MS-PBEl run on rock-salt hafnium(III) nitride [#225] finished: density of states within about 0.2 eV of the Fermi energy = 0.296 states/eV per atom, Fermi-surface average of vF = 11.11 10⁵ m/s, direction-averaged Drude plasma frequency = 9.390 eV, product of resistivity and electron mean free path, averaged over directions = 6.460 10⁻¹⁶ Ω m² [experimental value: HfN (Fm-3m): plasma energy = 8.09 eV (film, 295 K, Drude-Lorentz fit to published optical spectra)]
hybrid DFT (HSE06) run on B19 TiAu martensite, +1.5% biaxial strain in the (001) plane, other dimensions held (remark: doubtful: the average over energy may be far from the value at the Fermi level itself, and can even change the other way) finished: density of states within about 0.2 eV of the Fermi energy = 0.509 states/eV per atom
hybrid DFT (HSE06) run on ordered W1.5Mo1.5Al [#155] finished: density of states within about 0.2 eV of the Fermi energy = 0.360 states/eV per atom, Voigt–Reuss–Hill shear modulus = 146.9 GPa, VRH Young's modulus = 371.0 GPa, elastic tensor component C11 = 448.8 GPa, elastic tensor component C12 = 157.4 GPa, elastic tensor component C13 = 177.3 GPa
hybrid DFT (HSE06) run on Cu6MgAl [#225] finished: density of states within about 0.2 eV of the Fermi energy = 0.239 states/eV per atom
DFT (r2SCAN) run on BaAgZn2 [#225], on the lattice of BaMgZn2 finished: density of states within about 0.2 eV of the Fermi energy = 0.896 states/eV per atom, Fermi-surface average of vF = 4.231 10⁵ m/s, direction-averaged Drude plasma frequency = 4.473 eV, product of resistivity and electron mean free path, averaged over directions = 11.33 10⁻¹⁶ Ω m²
PBEsol+SOC run on RhPd [#187], on the lattice of PtPd finished: density of states within about 0.2 eV of the Fermi energy = 2.041 states/eV per atom, highest spin magnetic moment among all atomic sites = 0.422 μB, largest absolute orbital contribution to an atom's magnetic moment = 0.027 μB
DFT-LDA run on HfScCu [#123] (remark: doubtful: the average over energy may be far from the value at the Fermi level itself, and can even change the other way) finished: density of states within about 0.2 eV of the Fermi energy = 1.351 states/eV per atom
EV93 run on Mn3Ge [#139] (remark: not the ground state) finished: density of states within about 0.2 eV of the Fermi energy = 0.546 states/eV per atom, Fermi-surface average of vF = 2.995 10⁵ m/s, degree of spin polarisation around EF = -30.31 %, highest spin magnetic moment among all atomic sites = 2.001 μB [experimental value: ordered moment = 3.3 μB (D0_22, for Mn, 298 K, composition Mn3.4Ge, site I, alternative solution)]